At the GW (G₀W₀@r2SCAN) level, magnesium telluride in P4₂/mnm, #136 (external pressure of 4 GPa) shows a calculated E_gap of 1.6 eV. Experimentally, MgTe (phase not stated) at ambient pressure has a band gap of 3.49 eV.
At the DFT-LDA level, V₄GaGeC₂ in P6̄m2, #187 shows a calculated E_gap of 0.0 eV.
According to r2SCAN+D3(BJ), VWO5 in P4/n (remark: doubtful: two programs disagree under rVV10) has a lattice parameter c of 4.252 Å.
At the DFT (PBEsol) level, PbCd4Se5 in Imm2 shows a cell volume per atom of 30 Å³ per atom.
According to DFT-LDA, In5AgS8 in F-43m has an electronic DOS in a window of about ±0.4 eV centered on the Fermi energy of 0.268 states/eV per atom.
According to TPSSh, GeCO₂Cl in C2/m, #12 (with the lattice vectors of PbCO₂Cl) has a calculated E_gap of 3.2 eV.
According to r2SCAN+rVV10, SrLaAuSTe₂ in Cmcm, #63 ((001) in-plane biaxial strain of +1.6%) has a strain energy per atom of 4.257 meV atom⁻¹ and an average of the two in-plane principal stresses (tension taken as positive) of 1.435 GPa.
At the HSE06+D3 level, ICl3 in P-1 (at 6 GPa) shows a cell volume per atom of 24 Å³ per atom. When ICl3 (P-1) at ambient pressure is measured, the volume is 30.47 Å³/atom (diffraction).